Simulation summary

We ran r2SCAN0 on tin dioxide (C2/m) and found that its volume per atom is 12.2 Å³/atom. When SnO2 (P42/mnm) is measured, the volume is 11.91 Å³/atom (diffraction).

We ran r2SCAN0 on Sr₈Ca₇CrO₁₆ (P1̄) and found that its volume per atom is 15.3 Å³/atom.

When C₃H₆B₅P₅O₂₀ (P2₁) is calculated with HSEsol, the volume per atom is 9.8 Å³/atom.

When CsInO₂ (I4̄2d) is calculated with HSE06, the volume per atom is 21.2 Å³/atom.